| Formula | Symmetry | observed | Theory | Cell volume per atom [Å3/atom] |
|---|---|---|---|---|
| manganochromite (Cr₂MnO₄) | - | volume 10.72 Å³/atom (diffraction) | r2SCAN+U+rVV10 | 10.7 |
| YCo2SiC | Cmcm | - | r2SCAN meta-GGA | 12.8 |
| ErVO4 | I41/amd | volume 13.17 Å³/atom (diffraction) | r2SCAN meta-GGA | 12.9 |
| CaCu5-type SrCu5 | P6/mmm | volume 16.21 Å³/atom (diffraction) | r2SCAN meta-GGA | 15.6 |